| Crystal | Space group | System | Functional | Remark | Result | experiment |
|---|---|---|---|---|---|---|
| Ti6TlInN2 | P4/mmm, tetragonal | 1/1 superlattice | r2SCAN meta-GGA | - | density 7.143 g/cm³; mean distance to the nearest neighbour 2.258 Å; lattice constant a 4.233 Å; lattice constant c 8.231 Å; mean distance from In to its 12 nearest neighbours 2.953 Å; mean distance from Tl to its 12 nearest neighbours 2.979 Å | - |
| HfTiV4Mo2N4 | Pmm2, orthorhombic | 1/1 superlattice | PET-OMAD-S (machine-learned potential) | - | shear modulus (Hill average) 79.54 GPa; Young's modulus (Hill average) 207.5 GPa; Poisson's ratio (Hill average) 0.304; longitudinal speed of sound in a polycrystal 5.909 km/s; transverse speed of sound in a polycrystal 3.136 km/s; elastic Debye temperature 460.9 K | - |
| CoAgPtNiAl4 | Pmm2, orthorhombic | 2/2 superlattice | optB88-vdW | - | density of states within about 0.4 eV of the Fermi level 0.400 states/eV per atom | - |
| YCo3Ni2 | P6/mmm, hexagonal | - | PET-OMat-S (machine-learned potential) | - | formation energy -0.19 eV per atom | - |
| SrH2S2 | - | sheet, two layers, parallel, H over Sr | r2SCAN+rVV10 | - | electron affinity 1.26 eV | - |
| GeSeS | P21/c, monoclinic | 2/2 superlattice | r2SCAN-L | doubtful: it includes the strain energy of another functional's geometry | formation energy -0.32 eV per atom | - |
| SnO | Pbcm | - | evGW0@PBEsol | - | calculated band gap 2.43 eV | SnO (P4/nmm): band gap 0.7 eV (indirect, optical absorption) |
| Hf4ZrTiN2 | Cmmm | 2 + 2 superlattice | DFT-LDA | - | density of states within about 0.4 eV of the Fermi level 0.582 states/eV per atom | - |
| MoP (molybdenum phosphide) | P63/mmc, hexagonal | - | HSE06 hybrid DFT | - | volume 14.1 Å³ per atom | MoP (P-6m2): volume 14.35 Å³/atom (diffraction) |
| ordered Pt3Al0.5Ga0.5 | R-3m, rhombohedral | 2/2 superlattice | GGA-PBEsol | - | density of states within about 0.4 eV of the Fermi level 0.582 states/eV per atom | - |
| CoSiGe | P4/mbm, tetragonal | 1/1 superlattice | GGA-PBEsol | - | formation energy -0.32 eV per atom | - |
| Zr8NiPtAl2 | P422 | - | SevenNet-l3i5 (machine-learned potential) | - | highest zone-centre vibration of the computed cell 346.2 cm⁻¹ | - |
| ordered Nb3Te0.5S0.5 | P-3, trigonal | 3/3 superlattice | HSE06 hybrid DFT | - | density of states within about 0.4 eV of the Fermi level 0.437 states/eV per atom | - |
| A-lanthanum oxide | - | - | TPSS | doubtful: it includes the strain energy of another functional's geometry | formation energy -3.47 eV per atom | formation enthalpy -1790 kJ/mol (A-type hexagonal, 298 K) |
| Y4Zn2MgAl | P4/mmm, tetragonal | 2/2 superlattice | r2SCAN meta-GGA | - | density 4.635 g/cm³; mean distance to the nearest neighbour 3.112 Å; lattice constant a 3.584 Å; lattice constant c 29.98 Å; mean distance from Al to its 8 nearest neighbours 3.133 Å; mean distance from Mg to its 8 nearest neighbours 3.338 Å | - |
| Fe4CoIr7 | Cmmm | - | HSE06 hybrid DFT | not the ground state | density of states within about 0.4 eV of the Fermi level 0.578 states/eV per atom; spin polarisation near the Fermi level -3.71 %; largest spin moment on one atom 3.392 μB | - |
| NbNiPt | Pmmm | 1 + 1 superlattice | r2SCAN+rVV10 | doubtful: it includes the strain energy of another functional's geometry | formation energy -0.49 eV per atom | - |
| CdHgSeS | R-3m | 2 + 2 superlattice | r2SCAN meta-GGA | - | formation energy -0.37 eV per atom | - |
| In2GaAlSb4 | Cm, monoclinic | - | PET-OMAD-S (machine-learned potential) | - | formation energy -0.08 eV per atom | - |
| ScTiGa | P4/nmm | - | PBEsol+DMFT | - | largest lasting moment of a d shell in the paramagnet 0.367 μB; largest instantaneous moment of a d shell 1.679 μB; mass enhancement of the quasiparticles 1.260 | - |
| FeCl2 (ferrous chloride) | - | sheet, bilayer, parallel stacking, Cl over Cl | DFT-LDA | - | magnetic moment 1.33 μB per atom | - |
| IrPtAl2 | Fm-3m | 1 + 1 superlattice | LDA+SOC | - | density of states within about 0.4 eV of the Fermi level 0.530 states/eV per atom | - |
| LiCo2Si | Fm-3m, cubic | - | DFT-LDA | - | formation energy -0.53 eV per atom | - |
| In2SeSH2 | P1, triclinic | 1/1 superlattice | HSE06+D3 | - | density 3.962 g/cm³; mean distance to the nearest neighbour 1.967 Å; lattice constant a 3.944 Å; lattice constant b 3.945 Å; lattice constant c 10.66 Å; mean distance from S to its 3 nearest neighbours 2.535 Å | - |
| Ru3Co2Cu | P3m1, trigonal | - | DFT-LDA | - | magnetic moment 0.49 μB per atom | - |
| Ca4LaLuGe2N2 | P4/mmm, tetragonal | 1/1 superlattice | MVS | - | density of states within about 0.4 eV of the Fermi level 0.038 states/eV per atom | - |
| CsKCAs2 | Cm, monoclinic | 1/1 superlattice | r2SCAN+D3(BJ) | - | volume 35.6 Å³ per atom | - |
| ordered Sr0.5Ca0.5F2 | P4/mmm, tetragonal | 1/1 superlattice | HSE06 hybrid DFT | - | calculated band gap 9.00 eV | - |
| CdHgSn2Se2 | Pccm | 1 + 1 superlattice | AM05 | - | reflectance at 589 nm 57.18 %; extinction coefficient at 589 nm 3.489; refractive index at 193 nm 0.916; extinction coefficient at 193 nm 1.520 | - |
| B2 VFe | - | - | DFT-LDA | - | magnetic moment 0.36 μB per atom | saturation moment per atom 0.49 μB (CuZn type, 0 K, ordered state) |
| MnCoN2 | P-4m2, tetragonal | 1/1 superlattice | r2SCAN meta-GGA | - | volume 9.4 Å³ per atom | - |
| TaTiSi | P4/mbm, tetragonal | 1/1 superlattice | r2SCAN meta-GGA | - | volume 15.7 Å³ per atom | - |